With r2SCAN+rVV10, we obtain for TaV in Cmmm a total magnetic moment per atom of 0.0 μB per atom. Calculations on Nd2O2Te in I4/mmm with r2SCAN, with faces that a learned potential relaxed and DFT didn't yield an E$_{form}$ of a 5 nm particle from MLFF-relaxed slabs not re-relaxed in DFT of -3.027 eV/atom. Calculations on HgSbO$_3$ in P-1 with DFT-r2SCAN yield an E$_{form}$ of -1.1 eV/atom. With r2SCAN+rVV10, we obtain for Ca$_2$AsCl in R-3m a cell volume per atom of 26 Å³ per atom. Calculations on MgInAlO$_4$ in C2/m with a hybrid's calculation of manganese's light (HSE06 ΔSCF on r2SCAN+U's structure, scaled to measurement) yield an E(²E) of Mn⁴⁺ of 1.97 eV. Calculations on Mg2Rh3Ir3C in R3m with DFT-r2SCAN yield an E$_{form}$ of -0.3 eV/atom. Calculations on DyZrSb in I4/mmm with r2SCAN+rVV10 (remark: 4f moments left out; the magnetic order is undecided) yield a total magnetic moment per atom of 0.1 μB per atom. With DFT-r2SCAN, we obtain for Ba2Y2Pd3Au in Pmm2 a crystallographic density D$_x$ of 7.32 g cm⁻³, an energy above the lowest-energy combination of other phases of 71 meV per atom, an E$_{coh}$ of 4.24 eV/atom and a D(E$_F$) of 0.55 per eV per atom. With DFT-r2SCAN, we obtain for Pb$_6$O(BO$_3$)$_3$Br in Pbcm a crystallographic density D$_x$ of 7.28 g cm⁻³, an energy above the lowest-energy combination of other phases of 0 meV per atom and an E$_{coh}$ of 5.06 eV/atom. With DFT-PBE, we obtain for the Th$_3$Sn$_2$(201) surface in P4/mbm a surface formation energy of 1.1 J/m². Calculations on Cd$_3$SiO$_5$ in P4/nmm with DFT-HSE06 yield a calculated E$_g$^dir of 2.52 eV. With DFT-r2SCAN, we obtain for the AcGaSi(111) surface in P2$_1$3 a surface formation energy of 0.9 J/m².